{"compound": "Cs-Ir-Ga compound CsIr4Ga4", "space_group": "P4/mmm", "method": "GGA-PBEsol", "E_form [eV atom⁻¹]": -0.16}
{"compound": "aluminum vanadium oxide AlV3O9", "space_group": "C2/c", "method": "r2SCAN (on a learned potential's structures, which DFT didn't relax again where its forces were small, with any size correction from that potential's own relaxations)", "migration energy E_m of Cu_i along the easiest route [eV]": 0.43}
{"compound": "Si7B5C7", "space_group": "Cm", "method": "r²SCAN", "E_form [eV atom⁻¹]": -0.15}
{"compound": "yttrium aluminum carbide YAl3C3", "space_group": "R3m", "method": "r²SCAN", "bulk modulus [GPa]": 163}
{"compound": "Fe3O3(AsO4)", "space_group": "R3m", "method": "r²SCAN", "magnetization M [μB/atom]": 0.00}
{"compound": "potassium strontium rhodium arsenide KSrRh4As4", "space_group": "Cmmm", "method": "r²SCAN", "bulk modulus [GPa]": 70}
{"compound": "Sr4ON", "space_group": "P2/m", "method": "r²SCAN", "magnetization M [μB/atom]": 0.00}
{"compound": "K4Ti3Cl10", "space_group": "P21/c", "method": "r2SCAN+U", "rigidity modulus [GPa]": 8, "Young's modulus of elasticity [GPa]": 21}
{"compound": "Ba8O(O2)7", "space_group": "C2/m", "method": "r²SCAN", "r2SCAN electronic dielectric constant": 3.43}
{"compound": "dhcp lanthanum metal", "method": "r²SCAN", "V/N [Å^3/atom]": 37.3, "experimental value": "volume 37.42 Å³/atom (diffraction)"}
{"compound": "mercury vanadium oxide HgVO3", "space_group": "P-1", "method": "r2SCAN+rVV10", "magnetization M [μB/atom]": 0.00}
{"compound": "inverse spinel Mg2TiO4", "space_group": "Imma", "method": "HSE", "V/N [Å^3/atom]": 10.7}